Calculated properties

r²SCAN run on BaSiN₂ (space group #64) finished: density = 5.27 g/cm³, energy above competing phases = -133 meV/atom, cohesive energy = 5.44 eV/atom
r²SCAN run on Nb₃U (space group #11) finished: density = 11.45 g/cm³, energy above competing phases = 23 meV/atom, cohesive energy = 6.17 eV/atom, states at Fermi level = 1.16 per eV per atom
r²SCAN run on Nb₅Te₄ (space group #87) finished: density = 8.11 g/cm³, energy above competing phases = 17 meV/atom, cohesive energy = 5.03 eV/atom, states at Fermi level = 0.57 per eV per atom
r²SCAN run on Sr5C2Te (space group Cm) finished: volume = 38.3 Å³ per atom
HSE run on NiO (space group #194) finished: calculated least direct gap = 4.51 eV; vs lab value: NiO (R-3m): band gap 4.0 eV (powder, O K-edge x-ray emission and absorption)
r²SCAN+DMFT at 600 K with a fixed double counting, paramagnetic run on MnTh₂YC₃ (space group #123), double counting: fixed, bands: r2scan, kelvin: 600 finished: paramagnet's gap by DMFT = 0.0 eV, paramagnet's largest lasting local moment along one axis by DMFT = 3.44 μB, largest instantaneous local moment along one axis by DMFT = 3.61 μB
r²SCAN run on YInW2N6 (space group P21/c) finished: calculated band gap = 2.02 eV
HSE run on Lu3MgZrN5 (space group Cm) finished: calculated band gap = 1.22 eV
r²SCAN+rVV10 run on CuCaLi₃Te₃ (space group #11) finished: volume = 23.7 Å³ per atom
GGA-PBEsol run on Be₂MgN₂ (space group #164) finished: bulk modulus = 191 GPa
r²SCAN+rVV10 run on Cu₂NiGeP₄ (space group #1) finished: magnetic moment = 0.00 μB per atom
HSE run on MgBe3TiB3P3O18 (space group P-6c2) finished: volume = 10.4 Å³ per atom